## sillenite-type Bi₁₂GeO₂₀
HSE06+D3 results
aggregate shear modulus: 38.8 GPa
polycrystalline elastic modulus E: 98.1 GPa
Poisson's ratio of a randomly oriented polycrystal: 0.262
C11: 145 GPa
C12: 30.8 GPa
C13: 30.8 GPa
experiment: shear modulus 32 GPa, Young's modulus 82 GPa, Poisson's ratio 0.28, C11 125 GPa (cubic, single crystal, 298 K), C12 30.5 GPa (single crystal, constant electric field)

## Tb₃Fe₅O₁₂ (terbium iron garnet) (#230)
PBE0 results
aggregate shear modulus: 79.8 GPa
polycrystalline elastic modulus E: 207 GPa
Poisson's ratio of a randomly oriented polycrystal: 0.295
C11: 276 GPa
C12: 114 GPa
C13: 114 GPa

## PrAlO3 (R-3c)
BEEF-vdW results
aggregate shear modulus: 118 GPa
polycrystalline elastic modulus E: 292 GPa
Poisson's ratio of a randomly oriented polycrystal: 0.235
C11: 348 GPa
C12: 116 GPa
C13: 84.0 GPa

## orthorhombic calcium metagermanate perovskite
revPBE results
aggregate shear modulus: 94.9 GPa
polycrystalline elastic modulus E: 236 GPa
Poisson's ratio of a randomly oriented polycrystal: 0.245
C11: 269 GPa
C12: 96.6 GPa
C13: 86.0 GPa
experiment: shear modulus 109 GPa (perovskite, isotropic aggregate value)

## KAl3(SO4)2(OH)6 (R-3m)
AM05 results
aggregate shear modulus: 46.0 GPa
polycrystalline elastic modulus E: 107 GPa
Poisson's ratio of a randomly oriented polycrystal: 0.167
C11: 172 GPa
C12: 40.1 GPa
C13: 17.6 GPa

## chalcopyrite CuGaS2 (I-42d)
BEEF-vdW results
aggregate shear modulus: 34.4 GPa
polycrystalline elastic modulus E: 88.4 GPa
Poisson's ratio of a randomly oriented polycrystal: 0.286
C11: 96.5 GPa
C12: 53.9 GPa
C13: 54.9 GPa

## TiFe (Pm-3m)
revPBE results
aggregate shear modulus: 97.0 GPa
polycrystalline elastic modulus E: 248 GPa
Poisson's ratio of a randomly oriented polycrystal: 0.276
C11: 372 GPa
C12: 90.8 GPa
C13: 90.8 GPa
experiment: C11 310 GPa (B2 (CsCl type), ultrasonic resonance and velocity), C12 86 GPa (B2 (CsCl type), ultrasonic resonance and velocity)

## hcp cobalt
DFT-PBE results
aggregate shear modulus: 105 GPa
polycrystalline elastic modulus E: 270 GPa
Poisson's ratio of a randomly oriented polycrystal: 0.290
C11: 362 GPa
C12: 171 GPa
C13: 114 GPa
experiment: shear modulus 76.532 GPa, Young's modulus 211 GPa (in tension), Poisson's ratio 0.32 (α (hexagonal)), C11 295 GPa (ε, hcp, single crystal), C12 165 GPa (single crystal, 300 K), C13 103 GPa (hexagonal, single crystal, 298 K, adiabatic)

## LaB6 (Pm-3m)
vdW-DF2 results
aggregate shear modulus: 126 GPa
polycrystalline elastic modulus E: 301 GPa
Poisson's ratio of a randomly oriented polycrystal: 0.196
C11: 437 GPa
C12: 28.6 GPa
C13: 28.6 GPa
experiment: Young's modulus 479 GPa (CaB6 type), Poisson's ratio 0.2, C11 453.3 GPa (single crystal, 300 K, sound velocity), C12 18.2 GPa (single crystal, 300 K, sound velocity)

## barite (barium sulfate)
DFT (LDA) results
aggregate shear modulus: 18.8 GPa
polycrystalline elastic modulus E: 51.5 GPa
Poisson's ratio of a randomly oriented polycrystal: 0.374
C11: 113 GPa
C12: 61.7 GPa
C13: 41.7 GPa
experiment: shear modulus 22.3 GPa (barite, isotropic polycrystal average), Young's modulus 57.8 GPa (barite, polycrystal, natural massive barite), Poisson's ratio 0.31 (barite, isotropic polycrystalline average)

## FeAl (iron monoaluminide) (#221)
DFT (LDA) results
aggregate shear modulus: 118 GPa
polycrystalline elastic modulus E: 298 GPa
Poisson's ratio of a randomly oriented polycrystal: 0.258
C11: 306 GPa
C12: 155 GPa
C13: 155 GPa
experiment: Young's modulus 261 GPa (B2)

## portlandite (calcium hydroxide)
PBE0 results
aggregate shear modulus: 19.1 GPa
polycrystalline elastic modulus E: 46.8 GPa
Poisson's ratio of a randomly oriented polycrystal: 0.228
C11: 103 GPa
C12: 31.2 GPa
C13: 5.4 GPa
experiment: shear modulus 20.9 GPa (single crystal, Brillouin scattering), Young's modulus 51.4 GPa (single crystal, Brillouin scattering), Poisson's ratio 0.305, C11 102 GPa (single crystal, Brillouin scattering), C12 36.18 GPa (portlandite), C13 8.4 GPa (single crystal, Brillouin scattering)

## half-Heusler zirconium nickel tin (#216)
optB86b-vdW results
aggregate shear modulus: 75.8 GPa
polycrystalline elastic modulus E: 190 GPa
Poisson's ratio of a randomly oriented polycrystal: 0.255
C11: 246 GPa
C12: 70.8 GPa
C13: 70.8 GPa
experiment: shear modulus 85 GPa (half-Heusler, isotropic polycrystal, printed as c44, RUS), Young's modulus 214 GPa (half-Heusler, polycrystal, PECS sintered, RUS), Poisson's ratio 0.262 (half-Heusler, polycrystal, RUS)

## Eu (Im-3m)
vdW-DF3-opt2 results
aggregate shear modulus: 9.71 GPa
polycrystalline elastic modulus E: 24.4 GPa
Poisson's ratio of a randomly oriented polycrystal: 0.258
C11: 21.0 GPa
C12: 14.7 GPa
C13: 14.7 GPa
experiment: Eu (bcc, Im-3m): shear modulus 7.9 GPa (300 K), Young's modulus 18.2 GPa (298 K), Poisson's ratio 0.152

## rock-salt strontium selenide
optB88-vdW results
aggregate shear modulus: 29.1 GPa
polycrystalline elastic modulus E: 71.8 GPa
Poisson's ratio of a randomly oriented polycrystal: 0.232
C11: 105 GPa
C12: 14.3 GPa
C13: 14.3 GPa

## Na (Im-3m)
revPBE results
aggregate shear modulus: 2.57 GPa
polycrystalline elastic modulus E: 6.88 GPa
Poisson's ratio of a randomly oriented polycrystal: 0.337
C11: 7.9 GPa
C12: 6.6 GPa
C13: 6.6 GPa
experiment: shear modulus 2.53 GPa, Young's modulus 6.8 GPa (bcc, 298 K), Poisson's ratio 0.34 (bcc, 298 K, annealed), C11 7.59 GPa (single crystal, 298 K), C12 6.1 GPa (single crystal, 300 K)